Q: What does r2SCAN give for lithium replacing sodium in Na2MoO4 (I4_1/amd, #141) (1 out of 8)?
A: The lattice constant a is 6.354 Å, the lattice constant c is 8.968 Å, the mean distance from the doped site to its 6 nearest neighbours is 2.265 Å and the change in volume per atom is -2.418 %.

Task: estimate the LDA result for an In2AlSb3(11-20) slab (P3m1, #156) (t_film = 9.0 Å).
Answer: ionization energy 4.9 eV

Task: estimate the r2SCAN+rVV10 result for InGaTe2 (Pm, #6).
Answer: calculated smallest direct gap 0.500 eV

Q: What does PBEsol give for a two-dimensional crystal of VOCl?
A: The density of states within about 0.4 eV of the Fermi level is 0.737 states/eV per atom, the spin polarisation near the Fermi level is 97.68 % and the largest spin moment on one atom is 1.466 μB.

Task: estimate the r2SCAN result for a neutral interstitial oxygen atom in Be4Se3S (P-43m, #215) (64-atom simulation cell, with respect to the elemental phases).
Answer: formation energy -0.3 eV

Task: estimate the PBEsol+U result for HfZrO4 (I-4m2, #119).
Answer: calculated band gap 3.9 eV

Q: What does PBE give for an InN(110) slab (F-43m, #216) (t_film = 3.6 Å)?
A: The ionization energy is 5.4 eV.

Task: estimate the LDA result for a monoclinic KO3Cl(010) slab (t_film = 16.8 Å) (remark: doubtful: it includes the strain energy of another functional's geometry).
Answer: surface energy 0.3 J/m²

Q: What does HSE06@PBE give for a tetragonal LiInO2(001) slab (t_film = 4.6 Å)?
A: The electron affinity is 4.4 eV.

Task: estimate the LDA result for Si5Ge3 (P-43m, #215).
Answer: bulk modulus 89 GPa

Q: What does HSE06@PBE give for the (110) surface of anatase-type ZrO2 (I41/amd) (5.7 Å film)?
A: The calculated smallest direct gap is 5.798 eV.
In the lab, bulk ZrO2 (monoclinic, P21/c) shows a smallest direct gap of 5.3 eV (electron energy loss spectroscopy).

Task: estimate the WC result for Si7Ge (P-43m, #215).
Answer: volume 21 Å³ per atom

Q: What does r2SCAN+D3(BJ)-ATM give for the neutral gallium self-interstitial in InGa3Te2Se2 (P3m1, #156) (32-atom simulation cell, with respect to the elemental phases) (remark: doubtful: it includes the strain energy of another functional's geometry)?
A: The formation energy is 1.8 eV.

Q: What does PBE give for a SrPbCl4(11-20) slab (R-3m, #166) (t_film = 10.0 Å)?
A: The surface energy is 0.2 J/m².

Task: estimate the rev-vdW-DF2 result for LiZnPTe3Se (P1, #1) (remark: doubtful: the cells may differ in a second way, such as a distortion that only some of them made, so their differences needn't come from the stated change).
Answer: hole mass (harmonic mean over directions) 0.314 m_e

Q: What does PBEsol give for a half-Heusler TiNiSn(110) slab (F-43m, #216) (t_film = 4.1 Å)?
A: The ionization energy is 4.3 eV.

Q: What does PBE give for a neutral oxygen monovacancy (site 5 of 6) in Ta3VO10 (Amm2, #38) (cell size N_atoms = 28)?
A: The net spin moment of the cell is 2 μB.

Task: estimate the PBEsol result for a beta-Si3N4(0001) slab (t_film = 5.9 Å).
Answer: electron affinity 4.0 eV
When Si3N4 (amorphous) is measured, the electron affinity is 2 eV.

Task: estimate the PBE result for Ni4InSb (P-6m2, #187) (remark: without LO-TO splitting).
Answer: highest zone-center phonon 245 cm⁻¹

Q: What does PBE give for Fe2PtNi9 (P4/mmm, #123)?
A: The volume is 11 Å³ per atom.

Task: estimate the PBE result for Ga2Al2NAsP2 (Cm, #8).
Answer: energy of mixing from Ga2Al2NP3 and Ga2Al2NAs3 in the Cm structure -9.116 meV/atom

Q: What does PBE give for Ni2AgSn (R-3m, #166) (+1.6% biaxial strain in the (111) plane)?
A: The density of states within about 0.4 eV of the Fermi level is 0.620 states/eV per atom.

Task: estimate the r2SCAN result for a sheet of WTe2.
Answer: electron affinity 3.5 eV

Q: What does PBE give for the (100) surface of TaNbAsP (Imm2) (6.7 Å film) (remark: doubtful: it includes the strain energy of another functional's geometry)?
A: The surface energy is 2.3 J/m².

Task: estimate the revPBE+D3(BJ) result for Cd2In2AlGaO8 (C2/m) (remark: doubtful).
Answer: hole mass (harmonic mean over directions) 1.440 m_e

Q: What does LDA give for a neutral niobium monovacancy in Nb2MoN3 (Cmcm, #63) (cell size N_atoms = 36)?
A: The density of states within about 0.4 eV of the Fermi level is 0.264 states/eV per atom.

Task: estimate the r2SCAN result for fluorine replacing oxygen (next to 2 Nb) in Ba2ZrNbO6 (P4/mmm, #123) (1 out of 24).
Answer: substitution energy 0.7 eV

Task: estimate the PBEsol result for a neutral Cu vacancy in Ba2LaCu2TlO7 (Pmm2) (26-atom cell).
Answer: density of states within about 0.4 eV of the Fermi level 0.315 states/eV per atom

Task: estimate the PBE+D3(BJ) result for a two-dimensional crystal of Mo3SSe5 (Cm, #8) (thickness of 3 layers).
Answer: cleavage energy 0.6 J/m²

Task: estimate the r2SCAN result for an AlTaCSi(11-20) slab (R3m, #160) (t_film = 9.1 Å).
Answer: work function 4.1 eV

Task: estimate the PBEsol result for an InGaN2(11-20) slab (P3m1, #156) (t_film = 10.1 Å).
Answer: ionization energy 5.4 eV

Task: estimate the LDA result for an InGaPAs(11-20) slab (R3m, #160) (t_film = 4.0 Å).
Answer: calculated smallest direct gap 1.824 eV